formula	space group	case	functional	remark	result	measured
ZrTiSi2	Pmn21	-	DFT-PBE	-	lattice constant a 3.728 Å; lattice constant b 6.772 Å; lattice constant c 5.184 Å; density 4.956 g/cm³; mean distance to the nearest neighbour 2.545 Å; shortest distance between two atoms 2.442 Å	-
WO3	Cmcm	Ta substituting for W, under +2.4% of biaxial strain in the (010) plane, 12.5% Ta	DFT-PBE	-	lattice constant a 5.645 Å; lattice constant b 5.421 Å; lattice constant c 7.718 Å; mean distance from the doped site to its 6 nearest neighbours 2.007 Å; change in volume per atom 0.044 %	-
Ti2MoNiSi4	Pm	-	DFT-PBEsol	-	lattice constant a 4.772 Å; lattice constant b 3.550 Å; lattice constant c 6.641 Å; density 5.418 g/cm³; mean distance to the nearest neighbour 2.373 Å; mean distance from Mo to its 6 nearest neighbours 2.522 Å	-
zinc sulfide (ZnS)	Cm	Cu atom occupying a Zn lattice site (site 5 of 5), 1 in every 15 substituted	DFT-PBEsol	-	lattice constant a 6.539 Å; lattice constant b 3.773 Å; lattice constant c 15.63 Å; mean distance from the doped site to its 4 nearest neighbours 2.267 Å; change in volume per atom -0.846 %	-
anti-CdCl2-type Cs2O	R-3m	-	DFT-PBEsol	-	lattice constant a 4.125 Å; lattice constant c 20.65 Å	a = 4.256, c = 18.99 Å (X-ray powder diffraction)
Ga6AsSb5	Cm	-	DFT-PBEsol	-	lattice constant a 14.16 Å; lattice constant b 4.270 Å; lattice constant c 12.08 Å	-
HfTi	C2	-	DFT-PBEsol	-	lattice constant a 9.431 Å; lattice constant b 5.154 Å; lattice constant c 5.658 Å; density 9.835 g/cm³; mean distance to the nearest neighbour 2.860 Å; β of the conventional cell 123.5 °	-
InAlSb2	P3m1	-	DFT-PBE	-	lattice constant a 4.518 Å; lattice constant c 7.444 Å; density 4.863 g/cm³; mean distance to the nearest neighbour 2.736 Å; shortest distance between two atoms 2.696 Å	-
θ-Al2Cu	-	Pd atom occupying a Cu lattice site, 1 in every 8 substituted	DFT-PBEsol	-	lattice constant a 6.017 Å; lattice constant c 4.859 Å; mean distance from the doped site to its 10 nearest neighbours 2.569 Å; change in volume per atom 1.252 %	-
zinc-blende gallium nitride	-	-	DFT-PBEsol	-	lattice constant a 4.496 Å; density 6.117 g/cm³; mean distance to the nearest neighbour 1.947 Å; shortest distance between two atoms 1.947 Å	a = 4.52 Å (3C, 298 K), density 6.08 g/cm³ (zincblende)
WN	P63mc	Ti substituting for W, 25% Ti	DFT-PBEsol	-	lattice constant a 2.969 Å; lattice constant c 6.101 Å; mean distance from the doped site to its 4 nearest neighbours 1.914 Å; change in volume per atom 0.408 %	-
Ti2C	Fd-3m	-	DFT (r2SCAN)	-	lattice constant a 8.628 Å	a = 8.6 Å (ordered carbon vacancies, 33 at.% C)
CdHg3I3Br5	Pmm2	-	PBE+D3(BJ)	-	lattice constant a 4.308 Å; lattice constant b 8.508 Å; lattice constant c 11.74 Å	-
PtCo2Ni	P3m1	Fe substituting for Pt, 25% Fe	DFT-PBEsol	-	lattice constant a 2.562 Å; lattice constant c 8.129 Å; mean distance from the doped site to its 12 nearest neighbours 2.581 Å; change in volume per atom -2.738 %	-
Ti2SiGe	Pmmm	Ga substituting for Si, 12.5% Ga	DFT-PBEsol	-	lattice constant a 3.647 Å; lattice constant b 3.779 Å; lattice constant c 4.322 Å; mean distance from the doped site to its 12 nearest neighbours 2.784 Å; change in volume per atom 0.280 %	-
Ga3AlP4	Pmm2	-	DFT-PBE	-	lattice constant a 3.895 Å; lattice constant b 7.787 Å; lattice constant c 5.501 Å	-
Li2ZrTeO6	R3	Se substituting for Te, 1 in 4	DFT (r2SCAN)	-	lattice constant a 5.132 Å; lattice constant c 13.79 Å; mean distance from the doped site to its 6 nearest neighbours 1.818 Å; change in volume per atom -1.871 %	-
Li2Cr3TeO8	R-3m	In atom occupying a Cr lattice site, 1 in every 6 substituted	DFT-PBEsol	-	lattice constant a 5.931 Å; lattice constant c 15.33 Å; mean distance from the doped site to its 6 nearest neighbours 2.170 Å; change in volume per atom 3.637 %	-
trigonal Te	P3121	As substituting for Te, 1 in 27	PBE+D3(BJ)	doubtful: the k-mesh, or the interpolation on it, may be too coarse	lattice constant a 4.391 Å; lattice constant c 5.732 Å; change in volume per atom -2.077 %	-
barium disilicide (BaSi2)	Pnma	-	DFT-PBEsol	-	lattice constant a 8.873 Å; lattice constant b 6.652 Å; lattice constant c 11.40 Å	a = 8.92, b = 6.75, c = 11.57 Å (diffraction, on the paper's own axes)
willemite-II silicon nitride	I-43d	B atom occupying a Si lattice site, 1 in every 12 substituted	DFT (r2SCAN)	-	lattice constant a 6.389 Å; mean distance from the doped site to its 4 nearest neighbours 1.611 Å; change in volume per atom -2.440 %	-
In5Ga2P7	Cm	-	DFT-PBEsol	-	lattice constant a 7.046 Å; lattice constant b 28.46 Å; lattice constant c 4.061 Å	-
Sn3Si3Ge10	Imm2	Mn substituting for Sn (next to 2 Ge and 2 Si), 1 in 6	DFT-PBE	-	lattice constant a 8.311 Å; lattice constant b 8.275 Å; lattice constant c 11.63 Å; mean distance from the doped site to its 4 nearest neighbours 2.476 Å; change in volume per atom -1.576 %	-
ZrMoS4	Cm	-	PBE+D3(BJ)	-	lattice constant a 11.85 Å; lattice constant b 3.313 Å; lattice constant c 5.857 Å; density 4.638 g/cm³; mean distance to the nearest neighbour 2.442 Å; β of the conventional cell 100.7 °	-